## AlBN2 (P-4m2)
PBEsol on HSE06 bands + SOC results
isotropically averaged electron mobility μe at 300 K: 663.7 cm² V⁻¹ s⁻¹
300 K electron mobility parallel to the basal plane: 779.2 cm² V⁻¹ s⁻¹
c-axis component of the electron mobility tensor at 300 K: 432.6 cm² V⁻¹ s⁻¹
300 K electron mobility averaged within the strain plane: 605.9 cm² V⁻¹ s⁻¹
electron mobility perpendicular to the strained plane at 300 K: 779.2 cm² V⁻¹ s⁻¹
300 K hole mobility μp, avg. over crystal directions: 91.53 cm² V⁻¹ s⁻¹

## rutile F2Zn, at 6 GPa
HSE06@PBE results
calculated VBM–CBM gap: 6.18 eV
measured: F2Zn (P42/mnm) at ambient pressure: band gap 7.0 eV

## CuAu-ordered AsGa2P
DFT (PBEsol) results
volume: 21.4 Å^3/atom

## AgLaSb2 (P4/nmm), at 4 GPa
DFT (PBEsol) results
shear modulus (VRH average): 41.62 GPa
aggregate Young's modulus Y (VRH): 107.8 GPa
single-crystal elastic constant C11: 144.0 GPa
single-crystal elastic constant C12: 73.63 GPa
single-crystal elastic constant C13: 69.23 GPa
single-crystal elastic constant C33: 97.42 GPa

## cubic BiK3 (Fm-3m)
DFT (PBE) results
remark: doubtful
hole effective mass (harmonic mean over directions): 0.175 m0

## InN2Sc (R-3m)
r2SCAN meta-GGA results
calculated VBM–CBM gap: 2.33 eV

## AgSn2 (Fm-3m), on the lattice of PtSn2
DFT (PBEsol) results
remark: doubtful
D(E) averaged from about 0.2 eV below to about 0.2 eV above EF: 0.473 states/eV per atom
Fermi velocity averaged over the Fermi surface: 10.95 10⁵ m/s

## cubic Li2S
DFT (PBE) results
calculated minimum direct band gap: 4.232 eV

## ZnGeN2 (R-3m)
PBEsol on HSE06 bands + SOC results
remark: doubtful
μh in the basal plane at 300 K: 52.44 cm² V⁻¹ s⁻¹
c-axis μp at 300 K: 91.09 cm² V⁻¹ s⁻¹
average hole mobility in the strained plane at 300 K: 52.44 cm² V⁻¹ s⁻¹
component of the hole mobility tensor normal to the strained plane at 300 K: 91.09 cm² V⁻¹ s⁻¹

## zinc-blende BrCu
PET-OMat-S (machine-learned potential) results
volume: 23.2 Å^3/atom
measured: volume 23.09 Å³/atom (diffraction)

## EuGe2-type Ge2Sr
PET-OMAD-S (machine-learned potential) results
B0: 47 GPa

## Ga3N2P (I-4m2)
DFT (PBEsol) results
volume: 13.9 Å^3/atom